Simulation summary

We ran r²SCAN on tetragonal CsAgF3 in I4/mcm and found that its volume is 17.9 Å³ per atom. As measured, CsAgF3 (I4/mcm) has a volume of 17.94 Å³/atom (diffraction).
When hexagonal cobalt carbodiimide in P63/mmc is calculated with r²SCAN, the calculated least direct gap is 1.13 eV.
We ran r2SCAN+U on rhombohedral CoAlO3 in R-3 and found that its static permittivity is 9.8.
We ran r2SCAN+U on cubic rubidium hexafluoronickelate(IV) in Fm-3m (remark: without LO-TO splitting) and found that its top optical phonon is 646 cm⁻¹.
When BiAs2S4 in P1 is calculated with HSE06+SOC, the undoped Seebeck coefficient (best conducting, 900 K) is -408 μV/K, the undoped Seebeck coefficient (second, 900 K) is -120 μV/K and the undoped Seebeck coefficient (third, 900 K) is 371 μV/K.
When holes in the valence band of trigonal BaCaAl4O8 in P-31m is calculated with r2SCAN+SOC, the Seebeck coefficient at 600 K (doping 1e+18 per cm³) is 811 μV/K, the Seebeck coefficient at 600 K (doping 1e+19 per cm³) is 612 μV/K, the Seebeck coefficient at 600 K (doping 1e+20 per cm³) is 414 μV/K and the Seebeck coefficient at 600 K (doping 1e+21 per cm³) is 221 μV/K.
We ran r²SCAN on cubic CuIn5S8 in F-43m (at 600 K) and found that its lattice thermal conductivity is 1.7 W/(m K), its isotopically pure lattice thermal conductivity is 1.7 W/(m K), its lattice thermal conductivity in 100 nm grains is 1.2 W/(m K), its lattice thermal diffusivity is 0.93 mm²/s, its isochoric heat capacity is 1.84 MJ/(m³ K) and its heat capacity weighted anharmonic linewidth percent of frequency is 6.0.
When cubic Ba2CoUO6 in Fm-3m is calculated with r2SCAN+U, the volume is 14.8 Å³ per atom.
We ran r²SCAN on rhombohedral tricalcium tungstate in R-3 and found that its strongest infrared line is 356 cm-1, its strongest infrared line's intensity is 3012 km/mol, its total infrared intensity is 9772 km/mol and its highest polar longitudinal frequency is 731 cm-1.
When holes in the valence band of tetragonal AgZnAsO4 in I-4 is calculated with r2SCAN+SOC, the Seebeck coefficient at 600 K (doping 1e+18 per cm³) is 806 μV/K, the Seebeck coefficient at 600 K (doping 1e+19 per cm³) is 607 μV/K, the Seebeck coefficient at 600 K (doping 1e+20 per cm³) is 409 μV/K and the Seebeck coefficient at 600 K (doping 1e+21 per cm³) is 211 μV/K.
We ran r2SCAN+rVV10 on monoclinic BiAlSe in P21/m (at 300 K) and found that its cubic forces at classical thermal displacements percent of harmonic is 17, its four phonon percent of heat carrying phonons scattering is 9 and its tunnelling percent of conductivity is 1.
When cubic NiAlCr4S8 in F-43m (at 600 K) is calculated with r²SCAN, the frequency below which heat is carried (50%) is 62 cm-1 and the frequency below which heat is carried (90%) is 145 cm-1.
We ran r2SCAN and HSE06 on triclinic BaCuO2(O2) in P-1 and found that its highest polar longitudinal frequency is 1157 cm-1.
We ran r²SCAN on M′-type samarium tantalate and found that its mean longitudinal polar phonon is 70 meV.
When orthorhombic lithium iodate in Pna21 is calculated with r²SCAN, the strongest Raman line is 820 cm-1, the strongest Raman line percent of area is 16, the strongest Raman line efficiency is 230 ×10⁻⁹ per cm per sr, the total Raman efficiency is 1400 ×10⁻⁹ per cm per sr and the mean electronic permittivity is 3.17. Experimentally, LiIO3 (P63) has an electronic permittivity of 3.06 (along c, measured optical dielectric tensor).
We ran r2SCAN+U on orthorhombic BaMn2O3 in Immm and found that its rms displacement at 298 K (O, a) is 0.095 Å, its rms displacement at 298 K (O, b) is 0.087 Å and its rms displacement at 298 K (O, c) is 0.091 Å.
When tetragonal Ba2YCu3O6 (at 300 K) is calculated with r²SCAN, the median free path (heat carriers) is 9.6 nm, the median speed (heat carriers) is 2.4 km/s and the median lifetime (heat carriers) is 5.5 ps.
When sibirskite (CaBO2(OH)) is calculated with r²SCAN, the energy above hull is 0.0 meV/atom, the cohesive energy is 5.76 eV/atom and the density is 2.61 g/cm³.
When monoclinic CaGe4O9 in C2 is calculated with r²SCAN, the electron Frohlich coupling is 2.05, the electron polaron binding is 130 meV, the electron polaron mass is 0.54 m_e and the mean longitudinal polar phonon is 62 meV.
When trigonal NiTiTeO6 in P-31c (at 300 K) is calculated with r2SCAN+U, the lattice thermal conductivity (a) is 8.2 W/(m K), the lattice thermal conductivity (b) is 8.2 W/(m K) and the lattice thermal conductivity (c) is 6.7 W/(m K).
When SrCuAs in P63/mmc (at 300 K) is calculated with r²SCAN, the lattice thermal conductivity (a) is 6.0 W/(m K), the lattice thermal conductivity (b) is 6.0 W/(m K) and the lattice thermal conductivity (c) is 4.2 W/(m K).
We ran r²SCAN on orthorhombic Ag2SnSiS4 in Pmn21 and found that its elastic constant (C11) is 120 GPa, its elastic constant (C12) is 31.4 GPa, its elastic constant (C13) is 33.7 GPa, its elastic constant (C22) is 61.2 GPa, its elastic constant (C23) is 22.8 GPa and its elastic constant (C33) is 73.3 GPa.
We ran r²SCAN on barytocalcite barium calcium carbonate and found that its isochoric specific heat at 298 K is 0.545 J/(g K).
When hexagonal RbGd3F10 in P63mc is calculated with r²SCAN, the nearest neighbours (Gd–F) is 2.24 Å and the nearest neighbours (Rb–F) is 2.83 Å.